Simulation summary

BiSb3Te6, Te-site Cl (ClTe) (site 2 of 6) in a sheet, 1 out of 12; HSEsol (remark: doubtful); workfunction: 4.55 eV
Sc7AlN8 [Cmmm], neutral Al-on-Sc antisite (AlSc) (site 3 of 3), supercell of 32 atoms; HSE; computed max. energy gap near EF: 1.072 eV; computed E_gap (HOMO-LUMO): 1.072 eV
Sb4SeTe5 [C2/m]; PET-MAD-S 1.6 (machine-learned potential) (remark: without LO-TO splitting); top zone-centre optical mode: 180 1/cm
stumpflite (PtSb); PET-MAD-S 1.6 (machine-learned potential); mean atomic volume: 20.9 A^3/atom [experimental value: volume = 20.20 Å³/atom (diffraction)]
HfTi3O8 [P3m1]; GGA-PBEsol; formation energy per atom: -3.02 eV per atom
ZrNBr [R-3m], sheet, 2 layers; PET-OMat-S+D3(BJ) (machine-learned potential); cleavage energy Ecl: 0.32 J/m^2
BiSbSe2I2 [Pmc21], sheet, 2 layers; DFT-LDA; valence band maximum below the vacuum level: 6.00 eV
La3In8Pb [Pmmm], In-site Cd (CdIn) (site 3 of 5), x_Cd = 12.5%; LAK (remark: doubtful); density of states N(E) averaged over approximately EF ± 0.4 eV: 0.421 states/eV per atom
AlBN2 [Cm], neutral B monovacancy (VB) (site 1 of 2), supercell of 32 atoms; GGA-PBE; computed max. energy gap near EF: 1.473 eV; computed E_gap (HOMO-LUMO): 0.000 eV
ReSTe [F-43m]; PET-OMAD-S (machine-learned potential); formation energy per atom: -0.41 eV per atom
RuCo2 [P-3m1], (0001) surface, 12.5 Å film; vdW-DF-C09; magnetization M: 0.99 μ_B/atom
copper, (0001) surface slab, thickness ~8 Å, Ru replacing the outermost Cu atoms; GGA-PBE; density of states N(E) averaged over approximately EF ± 0.2 eV: 1.394 states/eV per atom
Zr2InC MAX phase, In-site Ga (GaIn), 1 out of 8; r²SCAN; cell length a: 3.358 Å; c-axis lattice parameter: 14.95 Å; ⟨dNN⟩ (dopant site, 12-fold coordination): 3.242 Å; ΔV_atom/V_atom: -0.871 %
Cu2AsBr [P3m1], (11-20) face, 7.1 Å thick layer; PET-OMAD-S (machine-learned potential); surface formation energy: -0.03 J/m^2
LaIrGe3 [I4mm], (100) surface, 6.7 Å film; r²SCAN; density of states N(E) averaged over approximately EF ± 0.2 eV: 0.338 states/eV per atom
AuCuSn2 [P-3m1]; GGA-PBEsol; elastic stiffness c33: 175.2 GPa; elastic stiffness c44: 43.57 GPa